DFT results

In2Ag2GeS6 [Cc] by HSE06 hybrid DFT → calculated smallest direct gap 2.02 eV; vs expt.: band gap 2.3 eV (monoclinic)
In2Ag2SeS3 [C2] by HSE06 hybrid DFT → calculated smallest direct gap 1.34 eV
LiNdO2 [P21/c] by HSE06 hybrid DFT (remark: 4f levels left out) → calculated smallest direct gap 5.37 eV, calculated band gap in the presence of spin-orbit coupling 5.03 eV
thortveitite-type In2Si2O7 by HSE06 hybrid DFT → calculated smallest direct gap 4.82 eV, calculated band gap in the presence of spin-orbit coupling 4.75 eV, crystal density 5.01 g/cm³, E_compound − E_competing phases -12 meV atom⁻¹; vs expt.: density 5112 kg/m³
Al4Ca3O9 [Cmm2] by HSE06 hybrid DFT → calculated smallest direct gap 5.73 eV, crystal density 3.07 g/cm³, E_compound − E_competing phases 11 meV atom⁻¹
ScNdO3 [P63cm] by r2SCAN meta-GGA (remark: 4f levels left out) → calculated smallest direct gap 3.73 eV; vs expt.: ScNdO3 (Pnma): band gap 5.52 eV (film, ellipsometry)
BiAl2Sb [P-4m2] by HSE06 hybrid DFT → calculated smallest direct gap 1.24 eV, calculated band gap in the presence of spin-orbit coupling 0.78 eV
Ca5B3O9F [Cm] by r2SCANh → calculated smallest direct gap 5.78 eV, crystal density 2.92 g/cm³, E_compound − E_competing phases 5 meV atom⁻¹
rhombohedral PbNb2O6 [R3m] by HSE06 hybrid DFT → calculated smallest direct gap 3.98 eV
stannite CdCu2SiTe4 [I-42m] by HSE06+D3 → calculated smallest direct gap 1.48 eV, calculated band gap in the presence of spin-orbit coupling 1.19 eV, crystal density 6.03 g/cm³, E_compound − E_competing phases -12 meV atom⁻¹; vs expt.: density 5.86 g/cm³ (stannite, 300 K, X-ray)
Nb2LiO5 [P1] by HSE06 hybrid DFT → calculated smallest direct gap 1.78 eV
ordered Cd0.5Zn0.5Te [I-42d] by HSE06 hybrid DFT → calculated smallest direct gap 1.79 eV, calculated band gap in the presence of spin-orbit coupling 1.49 eV
NaTiHP2O8 [Pc] by r2SCAN+U → calculated smallest direct gap 3.21 eV
GaAsO4 [Cmmm] by r2SCANh → calculated smallest direct gap 2.70 eV, crystal density 6.13 g/cm³; vs expt.: GaAsO4 (hexagonal, P3121): density 4.2 g/cm³
zircon-type HoAsO4 by r2SCAN meta-GGA (remark: 4f levels left out) → calculated smallest direct gap 4.82 eV
Ti2MnS6 [P-3m1] by HSE06 hybrid DFT → calculated smallest direct gap 1.10 eV
AuKSe2 [P4/mbm] by HSE06 hybrid DFT → calculated smallest direct gap 1.90 eV
TlAsF6 [R-3] by HSE06 hybrid DFT → calculated smallest direct gap 6.13 eV
CrDy3O6 [R-3] by HSE06 hybrid DFT (remark: 4f levels left out) → calculated smallest direct gap 5.03 eV, calculated band gap in the presence of spin-orbit coupling 4.79 eV
chalcopyrite InCuTe2 by HSE06 hybrid DFT → calculated smallest direct gap 1.02 eV; vs expt.: band gap 0.96 eV
benitoite-type SnBaSi3O9 by HSE06 hybrid DFT → calculated smallest direct gap 6.02 eV
NaCd2InS4 [Cm] by HSE06 hybrid DFT → calculated smallest direct gap 2.23 eV, crystal density 3.91 g/cm³, E_compound − E_competing phases 42 meV atom⁻¹
AlSiCN [Pmn21] by HSE06 hybrid DFT → calculated smallest direct gap 4.75 eV
BaSrLaBiO6 [P-1] by HSE06 hybrid DFT → calculated smallest direct gap 3.87 eV